Computed values

With LAK, we obtain for ScAu4 in I4/m a cell volume per atom of 19 Å^3/atom. With GGA-PBEsol, we obtain for Al$_{2}$GaPAs$_{2}$ in I$\bar{4}$m2, #119 an average ε$_{∞}$ of 10.26, a lattice thermal conductivity (κ$_{xx}$ + κ$_{yy}$ + κ$_{zz}$)/3 at room temperature of 28.36 W/mK, a lattice thermal conductivity κ$_{⊥}$ (normal to c) at room temperature of 31.55 W/mK, an orientation-averaged phonon thermal conductivity at room temperature for isotopically pure material of 28.75 W/mK and a n$_{∞}$ (orientational average) of 3.203. With SOGGA11, we obtain for In$_{3}$As$_{2}$ in P$\bar{3}$m1, #164 (remark: doubtful: the cell is unstable against strain in DFT) a stiffness matrix element C11 of 60.10 GPa, a stiffness matrix element C12 of 79.19 GPa, a stiffness matrix element C13 of 44.55 GPa, a stiffness matrix element C33 of 45.45 GPa and a stiffness matrix element C44 of 30.06 GPa. Calculations on B2 W$_{0.5}$Mo$_{0.5}$ in Pm$\bar{3}$m, #221 with r²SCAN yield an electronic density of states near the Fermi level (within about 0.2 eV) of 0.468 states/eV per atom, an average v$_{F}$ of 6.597 10⁵ m/s, a Drude ħω_p (rms average over x, y and z) of 7.371 eV, a ⟨ρλ⟩ (orientational average) of 7.488 10⁻¹⁶ Ω m² and a relative total energy (Cmmm phase taken as zero) of -8.08 meV per atom. Calculations on Ag2Au in I4/mmm (+1% biaxial strain in the (001) plane) with HSEsol+SOC yield a cell volume per atom of 17 Å^3/atom. Calculations on MoCuNi2 in I4/mmm with TM yield an E$_{form}$ of 0.1 eV per atom. Calculations on BaSi2 in P6/mmm (+1% uniaxial strain along [11-20]) with BEEF-vdW (remark: without LO-TO splitting) yield a highest-frequency Γ mode without LO–TO splitting of 414 cm^-1. As measured, BaSi2 (orthorhombic, Pnma) has a highest zone-centre phonon of 486 cm⁻¹ (film, Raman microscopy). Calculations on As2O3 in P-421c with r²SCAN (remark: without LO-TO splitting) yield a highest-frequency Γ mode without LO–TO splitting of 806 cm^-1. As measured, As2O3 (P21/c) has a highest zone-centre phonon of 814 cm⁻¹ (Raman). With PBEsol+DMFT, we obtain for TiSi$_{3}$C$_{4}$ in Amm2, #38 a largest lasting magnetic moment of any d shell in the paramagnetic regime of 0.026 Bohr magnetons and a largest instantaneous d-electron local moment of 1.436 Bohr magnetons. With SevenNet-l3i5 (machine-learned potential), we obtain for Cd4SSe3 in Pmn21 a cell volume per atom of 29 Å^3/atom. Calculations on VCu$_{2}$NaSe$_{4}$ in P$\bar{4}$2m, #111 (on the lattice of AgCu2VSe4) with PET-OMAD-S (machine-learned potential) yield a min. optical phonon freq. at Γ (imag. as negative) of 25.15 cm^-1. With r2SCAN+D3(BJ), we obtain for LaHCl$_{2}$ in P6$_{3}$/mmc, #194 (remark: without LO-TO splitting) a highest-frequency Γ mode without LO–TO splitting of 1093 cm^-1. With DD-r2SCANH, we obtain for AlBN$_{2}$ in R3m, #160 (+0.75% shear strain between [1-100] and [0001]) a calculated lowest direct band-gap energy E$_{dir}$ of 5.998 eV. With PET-OMAD-S (machine-learned potential), we obtain for tetragonal CsRbMg2Sb2 in #99 a cell volume per atom of 34 Å^3/atom. With r²SCAN, we obtain for VTlCs$_{2}$Se$_{4}$ in I$\bar{4}$2m, #121 a unit-cell parameter a of 8.604 Å, a lattice parameter c of 7.785 Å, a ρ of 4.823 g cm⁻³, a mean NN distance of 2.707 Å, a shortest Tl–X distance (X in the first shell) of 3.091 Å and a distance from Tl to its farthest first-shell neighbor of 3.091 Å. With r2SCAN+rVV10, we obtain for AlNi$_{2}$Mg in P4/mmm, #123 (on the lattice of MgPt2Al) an in-plane ρ$_{0}$ × λ (⊥ c) of 9.762 10⁻¹⁶ Ω m² and a product of resistivity and electron mean free path along the c direction of 11.30 10⁻¹⁶ Ω m². With r²SCAN, we obtain for LiPd2Au9 in P-3m1 an electronic density of states near the Fermi level (within about 0.4 eV) of 0.308 states/eV per atom. Calculations on ZnPtSr$_{2}$ in R3m, #160 with GGA-PBEsol yield an electronic density of states near the Fermi level (within about 0.2 eV) of 0.617 states/eV per atom, an average v$_{F}$ of 4.617 10⁵ m/s, a Voigt–Reuss–Hill shear modulus of 10.53 GPa, an E$_{VRH}$ of 27.99 GPa, a stiffness matrix element C11 of 66.54 GPa and a stiffness matrix element C12 of 36.68 GPa. Calculations on Hf2AlO in P63/mmc with MACE-MPA-0 (machine-learned potential) yield a cell volume per atom of 16 Å^3/atom. Calculations on W$_{2}$Ti$_{2}$CN in Imm2, #44 with r²SCAN yield an electronic density of states near the Fermi level (within about 0.2 eV) of 0.609 states/eV per atom, a Drude ħω_p (rms average over x, y and z) of 4.310 eV and a ⟨ρλ⟩ (orientational average) of 10.55 10⁻¹⁶ Ω m². Calculations on NaAgTe in Cmme with DFT-LDA yield a min. optical phonon freq. at Γ (imag. as negative) of -26.78 cm^-1. With HSE, we obtain for ordered In$_{0.25}$Ga$_{0.75}$As in R3m, #160 a cell volume per atom of 24 Å^3/atom. Calculations on W$_{3}$Ti$_{2}$C$_{2}$N$_{3}$ in P3m1, #156 with r²SCAN yield a cell volume per atom of 10 Å^3/atom. With vdW-DF3-opt1, we obtain for ZnCdMg$_{2}$TeSe$_{3}$ in Pmm2, #25 a ΔH$_{mix}$ relative to Mg$_{2}$CdZnTe$_{4}$ (Pmm2) and Mg$_{2}$CdZnSe$_{4}$ (Pmm2) of 6.579 meV per atom.